{"compound": "rock salt magnesium oxide", "system": "+1.5% (111) biaxial strain", "method": "DFT (PBE)", "remark": "without LO-TO splitting", "highest optical phonon frequency at Γ [cm^-1]": 343, "lab value": "unstrained MgO (rocksalt, Fm-3m): highest zone-centre phonon 396 cm⁻¹ (single crystal, 300 K, infrared spectroscopic ellipsometry)"}
{"compound": "LiMg7", "space_group": "P-6m2", "system": "(0001) plane strained biaxially by +1%, remaining dimensions unchanged", "method": "DFT (PBEsol)", "remark": "without LO-TO splitting", "highest optical phonon frequency at Γ [cm^-1]": 283}
{"compound": "cubic BaCl2", "space_group": "Fm-3m", "system": "+1.5% uniaxial strain along [001], other dimensions held", "method": "DFT-LDA", "remark": "without LO-TO splitting", "highest optical phonon frequency at Γ [cm^-1]": 172}
{"compound": "hafnium ditelluride (HfTe2)", "space_group": "Fd-3m", "method": "DFT (PBE)", "remark": "without LO-TO splitting", "highest optical phonon frequency at Γ [cm^-1]": 167}